AM05 gives β-tin Si an incompressibility of 116 GPa. Measurements on Si (diamond, Fd-3m) find a bulk modulus of 98 GPa.

SevenNet-0 (machine-learned potential) gives Sn2GeSi3N8 (Pm, no. 6) an incompressibility of 139 GPa.

PET-OMAD-S+D3(BJ) (machine-learned potential) gives InN an incompressibility of 139 GPa. As measured, it has a bulk modulus of 125 GPa (wurtzite, X-ray diffraction).

r²SCAN+D4 gives K3SI (R3, no. 146) an incompressibility of 12 GPa.

SevenNet-l3i5 (machine-learned potential) predicts that Cd4Ga2O7 (P63/mmc, no. 194) has an incompressibility of 122 GPa.

MACE-MPA-0 (machine-learned potential) gives Ag3PO3 (R3c, no. 161) an incompressibility of 72 GPa.

PET-MAD-S 1.6+D3(BJ) (machine-learned potential) predicts that ordered Sc0.5In0.5N (Cm, no. 8) has an incompressibility of 200 GPa.

PET-OMat-S (machine-learned potential) gives Al4AsSb3 (R3m) an incompressibility of 52 GPa.

MACE-MPA-0 (machine-learned potential) predicts that HfNbN2 (P3m1, no. 156) (remark: doubtful: it relaxed to a cell whose proportions differ from the given one's by over 8%) has an incompressibility of 203 GPa.

SevenNet-l3i5 (machine-learned potential) gives BaSr2Ti3O9 (P-3m1, no. 164) an incompressibility of 164 GPa.

DFT (r2SCAN) gives SrMg2Bi2 (P-3m1) (on the lattice of CaMg2Bi2) an incompressibility of 48 GPa.

DFT (PBE) predicts that LaHf2Zr (Pmm2, no. 25) has an incompressibility of 65 GPa.

PET-OMat-S (machine-learned potential) predicts that A7 Sb has an incompressibility of 39 GPa. In the lab, it shows a bulk modulus of 38.3 GPa (measurement temperature between 1 and 300 K).

PET-OMAD-S (machine-learned potential) predicts that Sn2PbSi5 (Cmm2, no. 35) has an incompressibility of 61 GPa.

PET-OMAD-S+D3(BJ) (machine-learned potential) predicts that wurtzite CdS (P63mc) has an incompressibility of 65 GPa. Measurements on CdS (P63mc) find a bulk modulus of 59 GPa (hexagonal, polycrystal, 293 K).

PET-OMAD-S (machine-learned potential) predicts that beta-Si3N4 (P63/m, no. 176) (started as P63) has an incompressibility of 236 GPa. Experimentally, Si3N4 (P63/m) has a bulk modulus of 270 GPa (equation of state).

MACE-MPA-0 (machine-learned potential) predicts that SnGe9 (Imm2) has an incompressibility of 67 GPa.

PET-OMat-S (machine-learned potential) gives AuCu3-type YIn3 an incompressibility of 50 GPa.

MEAM (force field) predicts that beta-Co has an incompressibility of 195 GPa. When it is measured, the bulk modulus is 187 GPa (fcc).

r²SCAN+rVV10 predicts that Cu has an incompressibility of 172 GPa. Experiment gives it a bulk modulus of 140 GPa (cold-drawn).

DFT (PBE) predicts that ordered ZnS0.5Se0.5 (P3m1, no. 156) has an incompressibility of 63 GPa.

MACE-MPA-0 (machine-learned potential) gives Ba2NbSnO6 (P4/mmm, no. 123) an incompressibility of 109 GPa.

MACE-MPA-0+D3(BJ) (machine-learned potential) predicts that HfZrSn2O8 (Cmm2, no. 35) has an incompressibility of 189 GPa.

EAM (force field) gives PtAu (R-3m, no. 166) an incompressibility of 213 GPa.